Al1 C1 Hf1 Ta1 (P-3m1, no. 164) by GGA-PBEsol => density of electronic states g(E) within roughly 0.2 eV on either side of the Fermi level 0.307 states/eV per atom
B1 Ba3 O7 P1 (P6_3mc, no. 186), +0.75% [0001] uniaxial strain by r²SCAN => mean lateral strain ε_lat -0.164 %
Si (Ia-3) by GFN1-xTB (tight binding) (remark: without LO-TO splitting) => ω_max(Γ) 387 1/cm [measured: Si (diamond cubic, Fd-3m): highest zone-centre phonon 520 cm⁻¹ (single crystal, micro-Raman)]
B7 N6 P1 (I-4m2, no. 119) by SevenNet-l3i5 (machine-learned potential) => formation energy from the elements -1.01 eV per atom